First-principles data

At the SevenNet-0 (machine-learned potential) level, GeSi3 (No. 44) ((010)-plane biaxial strain: +0.5%) (remark: without LO-TO splitting) shows an ω_max(Γ) of 390 cm⁻¹. Experimentally, Si0.75Ge0.25 (diamond-type random alloy, Fd-3m) has a highest zone-centre phonon of 502 cm⁻¹ (film, 300 K, Raman scattering).